Calculated properties

formula  space group  case  experiment  functional  remark  result
In  I4/mmm  -1.5% biaxial strain in the (100) plane  unstrained In (I4/mmm): volume 26.02 Å³/atom (diffraction)  DFT (PBEsol)  -  volume 25.2 Å³ per atom
Sc$_3$Au$_2$Cu  No. 123  -  -  SevenNet-0 (machine-learned potential)  -  incompressibility 97 GPa
Hg$_2$Be$_3$S$_4$Se  No. 160  -  -  r2SCAN meta-GGA  without LO-TO splitting  maximum zone-center phonon frequency (no LO-TO splitting) 625 1/cm
MgLaAgAu  No. 160  -  -  DFT (PBEsol)  without LO-TO splitting  maximum zone-center phonon frequency (no LO-TO splitting) 242 1/cm
Cu7AgO4  C2/m  -  -  HSEsol  -  volume 13.8 Å³ per atom
Cs$_2$CoF$_6$  No. 225  -  volume 19.68 Å³/atom (diffraction)  r2SCAN meta-GGA  doubtful: the run may have ended in a false, metastable or unconverged electronic or spin state  volume 19.9 Å³ per atom
W$_3$N  No. 182  -  -  HSE06 hybrid DFT  -  ΔH$_f$ 0.02 eV/atom
ordered GaP$_{0.25}$As$_{0.25}$Sb$_{0.5}$  No. 160  3 GPa  -  DFT (PBEsol)  -  lowest zone-center optical phonon frequency (negative if imaginary) 36.39 1/cm
Zn$_2$InNO$_2$  No. 36  -  -  r2SCAN meta-GGA  -  ΔH$_f$ -1.09 eV/atom
CoNiCuAl2  P3m1  +1.5% shear strain between [0001] and [1-100]  -  vdW-DF-cx  -  N(E) within ~0.2 eV of E$_F$ 0.572 states/eV per atom; strain energy 0.438 meV per atom; shear component of the stress tensor 0.710 GPa
TiSiO4  Cmmm  -  -  vdW-DF3-opt1  -  directionally averaged hole effective mass (harmonic mean) 1.779 m₀; isotropic shear modulus μ (Hill approximation) 147.3 GPa; Young's modulus (Voigt–Reuss–Hill average) 370.9 GPa; Poisson's ratio (Hill) 0.259; aggregate compressional wave velocity V$_P$ 10.35 km/s
MgHfNi2  Fm-3m  -  -  r2SCAN meta-GGA  -  ΔH$_f$ -0.32 eV/atom
ScSbSeTe2  C2/m  -  -  HSE06+D3(BJ)  -  computed minimum direct energy gap 1.151 eV; directionally averaged hole effective mass (harmonic mean) 0.261 m₀
Ta2Cu  P21/m  -  -  PET-MAD-S 1.6 (machine-learned potential)  -  ΔH$_f$ 0.07 eV/atom
wurtzite GaN  P63mc  -  highest zone-centre phonon 692 cm⁻¹ (300 K, inelastic x-ray scattering)  DFT (PBEsol)  without LO-TO splitting  maximum zone-center phonon frequency (no LO-TO splitting) 677 1/cm
ordered Cd$_{0.75}$Zn$_{0.25}$S$_{0.75}$Te$_{0.25}$  No. 160  -  -  LC-ωPBE  without LO-TO splitting  maximum zone-center phonon frequency (no LO-TO splitting) 297 1/cm
zinc-blende ZnSe  -  -  thermal conductivity 0.19 W/(cm K) (298 K)  r2SCAN meta-GGA  -  average κ$_L$ at 300 K 20.43 W/(m·K); average κ$_L$ at 300 K (isotopically pure) 21.67 W/(m·K)
MnGaGe  No. 129  -  saturation moment per atom 0.553 μB (Cu2Sb type)  r2SCAN-L  -  magnetic moment 0.73 μ_B/atom
Hg$_2$BC$_2$  No. 139  -  -  MS-B86bl  -  N(E) within ~0.2 eV of E$_F$ 0.252 states/eV per atom
Sr2TiRuO6  I4/m  -  -  DFT (PBEsol)  -  volume 11.8 Å³ per atom
NiAl  P3m1  -  NiAl (Pm-3m): formation enthalpy -132.6 kJ/mol (solution calorimetry)  OFR2  -  ΔH$_f$ -0.26 eV/atom
MnTiF6  Fm-3m  +1% uniaxial strain along [111]  -  DFT (PBEsol)  -  volume 15.4 Å³ per atom
TaZrB4  P6/mmm  -  -  HSE06 hybrid DFT  -  computed band-gap energy 0.00 eV
LaInSe$_3$  No. 62  -  -  r2SCAN meta-GGA  -  ΔH$_f$ -1.49 eV/atom
MnPd2PtO6  Cmmm  +1.5% biaxial strain in the (001) plane  -  WC  -  N(E) within ~0.2 eV of E$_F$ 0.392 states/eV per atom; spin polarization near the Fermi level -32.87 %; largest single-site spin moment (m$_{max}$) 3.993 μB
TiCoPtCu  No. 216  -  -  HSE06 hybrid DFT  -  volume 13.0 Å³ per atom
ordered Mg$_{1.5}$Zn$_{0.5}$SiO$_4$  No. 8  ε_[001] = +2%, uniaxial  -  DFT (PBEsol)  -  computed band-gap energy 3.51 eV
Na2CdGeSe3S  Cm  -  -  HSE06 hybrid DFT  -  computed band-gap energy 2.43 eV
GaO  No. 186  -  -  WC  -  N(E) within ~0.2 eV of E$_F$ 0.354 states/eV per atom; average Fermi velocity 5.287 10⁵ m/s; ΔE relative to Immm 487.8 meV per atom
OsOBr2  Immm  -  -  HISS+SOC  -  N(E) within ~0.2 eV of E$_F$ 0.185 states/eV per atom; average Fermi velocity 9.678 10⁵ m/s
MgZn$_5$CdO$_7$  No. 8  -  -  r2SCAN meta-GGA  -  volume 12.3 Å³ per atom
SnPbSi2O8  Cmm2  -  -  DFT (PBEsol)  doubtful  ⟨ε$_∞$⟩ 4.912; isotropically averaged refractive index n(λ → ∞) 2.216